{"compound": "orthorhombic Ti6CuAl5", "space_group": "#65", "method": "DFT-HSE06", "DOS within ~0.4 eV of E_F [states/eV per atom]": 0.631}
{"compound": "H3OBr", "system": "neutral O vacancy in a sheet, 35-atom cell", "method": "DFT-HSE06", "theoretical largest gap near E_F [eV]": 6.159, "theoretical HOMO-LUMO energy gap ΔE_HL [eV]": 6.159}
{"compound": "cubic Ta4Ni3PtSi4", "space_group": "#215", "method": "PET-OMat-S (machine-learned potential)", "v_t (polycrystal) [km/s]": 2.339, "elastic Debye temperature θ_D [K]": 312.3}
{"compound": "rhombohedral LiF2H", "space_group": "#166", "method": "PBEsol+D3(BJ)", "atomic volume [Å3/atom]": 8.3}
{"compound": "monoclinic strontium titanium oxide (SrTiO3)", "space_group": "#11", "method": "DFT-PBEsol", "enthalpy of formation [eV per atom]": -3.21, "experiment": "SrTiO3 (Pm-3m): formation enthalpy -398.9 kcal/mol, or -3.46 eV/atom"}
{"compound": "orthorhombic cobalt phosphosulfide (CoPS)", "space_group": "#31", "method": "DFT-PBEsol", "enthalpy of formation [eV per atom]": -0.72}
{"compound": "orthorhombic RuAl6", "space_group": "#63", "system": "Hg_{Al} defect (site 3 of 3), 1 out of 24", "method": "DFT-HSE06", "remark": "doubtful: it includes the strain energy of another functional's geometry", "substitutional energy [eV]": 0.87}
{"compound": "monoclinic KFeCr2O8", "space_group": "#12", "method": "PBEsol+DMFT", "remark": "not the ground state", "highest long-lived on-site d-electron moment in the paramagnetic (PM) phase [Bohr magnetons]": 4.539, "largest instantaneous d-shell magnetic moment [Bohr magnetons]": 4.590}
{"compound": "BaTiO3", "space_group": "C2/c", "system": "(001) surface, 8.9 Å film", "method": "DFT-PBEsol", "electron affinity [eV]": 1.82, "experiment": "BaTiO3 (P4mm): electron affinity 3.82 eV"}
{"compound": "tetragonal Ge3Si2C", "space_group": "#119", "system": "neutral Vac_{Ge} defect (next to 4 Si), 54-atom supercell", "method": "SCAN", "DOS within ~0.4 eV of E_F [states/eV per atom]": 0.102}
{"compound": "triclinic RuSi4P4", "space_group": "#1", "system": "As_{P} defect (site 4 of 4), 1 out of 24", "method": "DFT-HSE06", "theoretical largest gap near E_F [eV]": 2.240, "theoretical HOMO-LUMO energy gap ΔE_HL [eV]": 2.240, "experiment": "undoped RuSi4P4 (P1): band gap 1.9 eV (powder, diffuse reflectance)"}
{"compound": "Sc2Hf3N4", "space_group": "P-3m1", "system": "(10-10) surface, 8.3 Å film", "method": "DFT-HSE06", "theoretical energy gap [eV]": 0.00}